Calculated properties

Calculations on tetragonal NbHfCN in No. 123 with DFT-r2SCAN yield a wavenumber of the lowest-lying optical phonon at the Brillouin zone centre (negative if imaginary) of 171.3 1/cm.
Calculations on LaScO3 in P21/m with DFT-PBE yield an E_form of -3.49 eV atom⁻¹.
Calculations on tetragonal Zn₂Mg₆PN in No. 123 with DFT-PBE yield an electronic DOS in a window of about ±0.2 eV centered on the Fermi energy of 0.379 states/eV per atom, a modulus of rigidity (Hill average) of 26.95 GPa, a VRH Young's modulus of 68.68 GPa, a C11 of 100.3 GPa, a C12 of 23.67 GPa and a C13 of 24.78 GPa.
Calculations on monoclinic FePd in No. 12 with DFT-PBEsol yield a mean distance d_avg of the 12 nearest atoms from the Pd site of 2.682 Å.
Calculations on orthorhombic IrPtGeSi in No. 31 (+2% [010] uniaxial strain) with r2SCAN+rVV10 yield a calculated band gap of 0.00 eV.
Calculations on trigonal WNbSe₃Te in No. 156 (+2% biaxial strain parallel to (0001)) with rev-vdW-DF2 yield a lattice strain perpendicular to the (0001) planes of -0.905 %.
Calculations on rhombohedral ordered Sn₀.₁₂₅Ge₀.₇₅Si₀.₁₂₅ in No. 160 (+1% biaxial strain parallel to (112̄0)) with GFN1-xTB (tight binding) yield a V/N of 25.3 Å³/atom.
Calculations on orthorhombic AlB₃P₄ in No. 44 with PBE+D4 (remark: doubtful: it includes the strain energy of another functional's geometry) yield an E_form of 0.24 eV atom⁻¹.
With PET-MAD-S 1.6+D3(BJ) (machine-learned potential), we obtain for orthorhombic Zn₃HgSe₂Te₂ in No. 25 (+0.5% [100] uniaxial strain) a strain energy Es of 0.131 meV/atom and a uniaxial stress σ (positive in tension) of 0.310 GPa.
Calculations on ZrTiS2Se2 in Pm with PBE+D3(BJ) (remark: doubtful) yield an electronic DOS in a window of about ±0.2 eV centered on the Fermi energy of 0.132 states/eV per atom.
In the lab, unstrained SiO2 (phase not stated) shows a band gap of 9.0 eV (300 K). Calculations on SiO2 in P6222 (+1% uniaxial strain along [0001]) with DFT-HSE06 yield a calculated band gap of 7.49 eV.
With DFT-PBEsol, we obtain for triphylite (LFP) (-1% biaxial strain parallel to (001)) (remark: not the ground state) a longest P–neighbour distance in the first coordination sphere of 1.568 Å and a lattice strain perpendicular to the (001) planes of 0.677 %.
Experiment gives Bi2PrO4I (P4/mmm) at ambient pressure a = 3.969, c = 9.619 Å (diffraction). With DFT-PBEsol, we obtain for tetragonal Bi₂PrO₄I in No. 123 (under 16 GPa) an a-axis length of 3.853 Å, a cell parameter along the c axis of 8.473 Å, a density ρ of 9.900 g/cm^3, an average distance from each atom to its closest neighbor of 2.359 Å, a shortest Bi–neighbor distance in the first coordination shell of 2.208 Å and a longest Bi–neighbour distance in the first coordination sphere of 2.208 Å.
With PBE0@PBE, we obtain for orthorhombic W₃TeO₁₂ in No. 47 a calculated minimum direct energy gap of 3.476 eV.
Calculations on monoclinic ordered Ge₂.₅Si₀.₅N₄ in No. 6 (+0.5% [010] uniaxial strain) with AM05 yield a calculated band gap of 2.57 eV.
With DFT-r2SCAN, we obtain for ZrTa2C3 in C2/m a density ρ of 11.57 g/cm^3, an average distance from each atom to its closest neighbor of 2.248 Å, an a-axis length of 5.558 Å, a lattice parameter b of 9.622 Å, a cell parameter along the c axis of 5.569 Å and a β (conventional cell) of 109.5 deg.
With DFT-PBE, we obtain for B2 PdLi (remark: without LO-TO splitting) a highest optical phonon frequency at Γ of 365 1/cm.
Calculations on cubic CuKH₃ in No. 221 (cell parameters taken from KCrH₃) with DFT-PBEsol yield an average distance from each atom to its closest neighbor of 2.082 Å and a mean distance d_avg of the 6 nearest atoms from the Cu site of 1.923 Å.
With EAM (force field), we obtain for rhombohedral CuNiCo₂ in No. 160 a modulus of rigidity (Hill average) of 67.73 GPa, a VRH Young's modulus of 177.9 GPa, a C11 of 277.7 GPa, a C12 of 114.2 GPa, a C13 of 88.61 GPa and a C33 of 293.0 GPa.
Experiment gives In2O3 (R-3c) a density of 7.31 g/cm³ (corundum type, calculated from cell) and a = 5.487, c = 14.51 Å (α, corundum). Calculations on corundum-type indium(III) oxide with DFT-PBE yield a density ρ of 7.000 g/cm^3, an average distance from each atom to its closest neighbor of 2.152 Å, an a-axis length of 5.566 Å, a cell parameter along the c axis of 14.73 Å and a shortest distance between indium and a neighbouring atom of 2.152 Å.
Experiment gives GaAs (F-43m) a band gap of 1.42 eV (zincblende, 300 K, spectroscopic ellipsometry). With DFT-PBEsol, we obtain for cubic gallium(III) arsenide a calculated minimum direct energy gap of 0.416 eV.
With DFT-r2SCAN, we obtain for orthorhombic GePN₃ in No. 38 (remark: without LO-TO splitting) a highest optical phonon frequency at Γ of 1117 1/cm.
Calculations on NbWS2Te2 in P3m1 (-1% uniaxial strain along [1-100]) with PBE+D3(BJ) yield an a-axis length of 3.369 Å, a cell parameter along the c axis of 12.91 Å, a density ρ of 7.750 g/cm^3, an average distance from each atom to its closest neighbor of 2.539 Å, a shortest Nb–neighbor distance in the first coordination shell of 2.432 Å and a longest Nb–neighbour distance in the first coordination sphere of 2.443 Å.
Calculations on cubic LiRbSe in No. 216 with SCAN (remark: doubtful) yield a harmonic average of the effective mass of holes over crystal directions of 2.622 m_e.